Computed values

1. fcc iridium in Fm-3m, -1.6% (111) biaxial strain: GGA-PBEsol mean atomic volume 13.7 Å³ per atom; vs measured: unstrained Ir (Fm-3m): volume 14.15 Å³/atom (diffraction)
2. Mn2CoSi in F-43m, in the Mn2RuSi lattice: PET-OMat-S (machine-learned potential) (remark: without LO-TO splitting) highest-frequency Γ mode without LO–TO splitting 278 cm⁻¹
3. AgGaCl3Br in P1: HSE06 hybrid DFT (remark: doubtful: two programs disagree under PBEsol) lattice constant a 6.243 Å, b lattice parameter 6.160 Å
4. Mg2PbSe4 in I-42m: DFT-LDA lowest ω_opt(Γ) (< 0 if imaginary) 60.89 cm⁻¹